Simulation summary

* B1 BaS: PET-OMAD-S (machine-learned potential) G_VRH 23.84 GPa, aggregate Young's modulus Y (VRH) 60.74 GPa, c11 100.1 GPa, c12 17.11 GPa, c44 16.15 GPa, Poisson's ratio from the Hill-averaged bulk and shear moduli 0.274
* hexagonal indium copper antimonide InCu2Sb (No. 187): r2SCAN ρ0λ averaged over transport directions 12.04 10⁻¹⁶ Ω m², resistivity–mean free path product in the basal plane 10.85 10⁻¹⁶ Ω m², (ρλ)_c 15.45 10⁻¹⁶ Ω m², Poisson's ratio from the Hill-averaged bulk and shear moduli 0.317, longitudinal wave velocity of the polycrystalline aggregate 4.116 km/s, polycrystalline transverse sound velocity 2.131 km/s
* cubic perovskite CsCdF3 (Pm-3m), +1% biaxial strain in the (001) plane: r2SCAN crystallographic density Dx 5.483 g/cm^3, average nearest-neighbor distance ⟨dNN⟩ 2.433 Å, minimum first-shell distance around F 2.228 Å, d_max from F to its first coordination shell 2.266 Å, ε⊥ (normal to the (001) plane) -0.688 % [experimental value: unstrained CsCdF3 (perovskite (cubic), Pm-3m): density = 5.639 g/cm³ (298 K, X-ray)]
* pyrite-type RuS2: PBE enthalpy of formation -0.6 eV per atom [experimental value: formation enthalpy = -0.67923 eV/atom (298 K)]
* cubic Li4Zn4AsP3 (No. 215): PBEsol enthalpy of formation -0.5 eV per atom
* YCdPb (F-43m): PBEsol enthalpy of formation -0.2 eV per atom
* rhombohedral silver rhodium oxide AgRhO2 (No. 166): MACE-MPA-0 (machine-learned potential) enthalpy of formation -0.5 eV per atom
* cubic cadmium mercury selenide CdHg3Se4 (No. 215): PBE cell volume per atom 31 Å³/atom
* wurtzite ZnSe, at 1 GPa: Stillinger-Weber (force field) cell volume per atom 22 Å³/atom [experimental value: ZnSe (P63mc) at ambient pressure: volume = 22.39 Å³/atom (diffraction)]
* tetragonal Rh-Cu-Al compound RhCuAl4 (No. 97): SevenNet-l3i5 (machine-learned potential) G_VRH 21.60 GPa, aggregate Young's modulus Y (VRH) 61.13 GPa, c11 139.0 GPa, c12 125.5 GPa, c13 93.57 GPa, c33 174.7 GPa
* hexagonal VTaCN (No. 187): r2SCAN enthalpy of formation -0.8 eV per atom
* tetragonal lanthanum silver antimonide LaAgSb2 (No. 129), at 4 GPa: PET-OMAD-S (machine-learned potential) cell volume per atom 24 Å³/atom
* tetragonal Ni-Rh-Al compound NiRhAl2 (No. 123): MACE-MPA-0 (machine-learned potential) enthalpy of formation -0.9 eV per atom
* cubic Lu-Hg-Sn compound LuHgSn (No. 216): PET-OMAD-S (machine-learned potential) B0 64 GPa
* Cs2PtI6 (Fm-3m): PBE cell volume per atom 45 Å³/atom [experimental value: volume = 38.59 Å³/atom (diffraction)]
* Li2BrCl (P4/mmm): PBE alloy formation enthalpy from the Fm-3m parent compounds LiCl and LiBr 14.30 meV/atom